Within DFT (r2SCAN), In<sub>4</sub>NPAs<sub>2</sub> in P3m1, no. 156 (+3% (10-10) biaxial strain, out-of-plane dimension fixed) (remark: without LO-TO splitting) is found to have a top optical phonon of 471 cm-1.
Measurements on NiSi (Pnma) find a formation enthalpy of -86.3 kJ/mol. Within PET-OMat-S (machine-learned potential), MnP-type nickel monosilicide in Pnma, no. 62 is found to have an energy of formation of -0.48 eV/atom.
Within HSE06+D3(BJ), HgGaF<sub>4</sub> in P-1, no. 2 is found to have a calculated band gap of 3.61 eV.
MgSn<sub>2</sub>Sb<sub>2</sub> in Cmc2<sub>1</sub>, no. 36 was studied in vdW-DF3-opt2, where its volume equals 28.6 Å³/atom.